Computed values

Br6VZr (P-31m) by DFT-LDA → max. atomic spin moment ms 2.240 Bohr magnetons
CrF6Zn (R-3) by MVS → max. atomic spin moment ms 2.051 Bohr magnetons
CaMnO8S2 (C2/m) by r2SCAN+SOC → max. atomic spin moment ms 4.600 Bohr magnetons, maximum absolute local orbital moment 0.000 Bohr magnetons
antiperovskite Co3NPd by M06-SX → max. atomic spin moment ms 2.045 Bohr magnetons [measured: Co3NPd (Pm-3m): ordered moment 1.2 μB (film, for Co, magnetometry)]